First-principles data

Q: What does r2SCAN+rVV10 give for Sn6SiO8 [F-43m]?
A: The density ρ is 5.29 g/cc, the formation energy with respect to competing phases is 60 meV atom⁻¹ and the cohesive energy of the solid is 4.91 eV atom⁻¹.

Task: estimate the linear response in PBEsol result for ordered Zr1.5Ti0.5PbN [P3m1, no. 156].
Answer: electron-phonon coupling parameter λel-ph 0.39

Experiment gives SbTeI (C2/m) a formation enthalpy of -55.9 kJ/mol (at 298 K, by electromotive force measurements).
Q: What does r2SCAN+rVV10 give for SbTeI [R3m, no. 160]?
A: The formation energy per atom is -0.26 eV atom⁻¹.

Q: What does DFT (LDA) give for Ca2TaN3 [C2/m, no. 12]?
A: The net magnetic moment μ is 0.00 μ_B/atom.